First-principles data

| compound | space group | case | lab value | method | remark | result |
|---|---|---|---|---|---|---|
| HgTiO3 | C2/m | - | - | r2SCAN | - | atomic volume 13.8 Å³/atom |
| CsMgSb | P$\bar{6}$m2, #187 | - | - | r2SCAN+rVV10 | - | formation energy -0.62 eV atom⁻¹ |
| Pd2CuZn | Fm-3m | - | - | PBEsol | - | magnetization M 0.00 μ_B/atom |
| Nd3TaO7 | C2221 | - | - | PBEsol | 4f moments left out | magnetization M 0.00 μ_B/atom |
| IrAl$_4$Si | I4/mcm, #140 | - | - | r2SCAN | - | volumetric mass density 5.65 g/cm^3; E$_{hull}$ (compound itself excluded from the hull) 128 meV atom⁻¹; cohesion energy 4.73 eV atom⁻¹; density of states at the Fermi level 0.29 per eV per atom |
| KNbCl$_6$ | F$\bar{4}$3m, #216 | - | - | r2SCAN+rVV10 | - | formation energy -1.77 eV atom⁻¹ |
| LuSeCl | Pmmn, #59 | - | - | HSE06 | - | calculated E$_g$ 3.11 eV |
| KAcZr$_2$O$_6$ | Cm, #8 | - | - | r2SCAN | - | formation energy -3.48 eV atom⁻¹ |
| CaOsAsF | P4/nmm, #129 | - | - | r2SCAN | - | atomic volume 16.6 Å³/atom |
| SrAg$_4$As$_2$ | R$\bar{3}$m, #166 | compare: mixture | - | RPBE against the same mixture | - | RPBE formation energy with respect to the mixture of competing phases 21 meV atom⁻¹ |
| Bi$_2$ZnO$_6$ | P4$_2$/mnm, #136 | - | - | r2SCAN | - | formation energy -1.05 eV atom⁻¹ |
| LaCo2B2 | I4/mmm | - | - | r2SCAN | - | formation energy -0.44 eV atom⁻¹ |
| Ti$_2$TaN$_3$ | Immm, #71 | - | - | PBEsol, Reuss's bound at 300 K | - | Reuss-averaged bulk modulus at 300 K (PBEsol) 302.4 GPa |
| Pb$_4$ZnTe$_5$ | P3m1, #156 | - | - | HSE06 | - | calculated E$_g$ 1.28 eV |
| TlScTe$_2$ | R$\bar{3}$m, #166 | - | - | r2SCAN | - | electronic part of the relative permittivity (ε$_{el}$) 11.04 |
| Cu$_3$VO$_4$ | I$\bar{4}$2m, #121 | - | optical gap 1.17 eV (roughly, at an unstated temperature, by diffuse reflectance, on a powder) | HSE06 | - | calculated smallest direct gap 2.00 eV |
| YCoNiP2 | I-4m2 | - | - | r2SCAN | - | formation energy -1.03 eV atom⁻¹ |
| 3R-ZrCl$_2$ | - | - | - | r2SCAN's bands fitted to HSE06's (with spin-orbit coupling) | - | bandgap of the input band structure (HSE06 with spin-orbit coupling, negative if the bands overlap) 1.36 eV |
| PdPt$_2$S$_6$ | P3m1, #156 | temperature: 300 | - | Boltzmann equation in r2SCAN+rVV10 | - | directionally averaged lattice thermal conductivity κ$_L$ at 300 K from the r2SCAN phonon BTE 77.14 W/m-K |
| Mo8P5 | Pm | - | - | r2SCAN | - | magnetization M 0.00 μ_B/atom |
| NaAlSe$_2$ | I4/mcm, #140 | - | - | r2SCAN+rVV10 | - | static dielectric constant 11.6 |
| CaSiAsBr$_3$ | P3m1, #156 | temperature: 300, carriers: holes, doping: 19 | - | derived from HSE06 and from r2SCAN's bands with HSE06's correction to the gap (with spin-orbit coupling) | - | calculated energy gap including spin-orbit interaction 2.36 eV |
| hexagonal Li$_2$O$_2$ | P6$_3$/mmc, #194 | temperature: 300 | - | Boltzmann equation in r2SCAN | - | isotropic average of the lattice thermal conductivity at 300 K at the r2SCAN level 6.74 W/m-K; lattice thermal conductivity along the least conductive direction at 300 K (BTE, r2SCAN) 5.65 W/m-K; max-to-min anisotropy ratio of the phonon thermal conductivity at 300 K from r²SCAN BTE calculations 1.29; mean relative phonon linewidth at 300 K (r2SCAN) 4.0 %; off-diagonal fraction κ$_{OD}$/κ$_L$ at 300 K (BTE, r2SCAN) 8 % |
| TiVGe | I4/mmm, #139 | - | - | r2SCAN | - | magnetization M 0.00 μ_B/atom |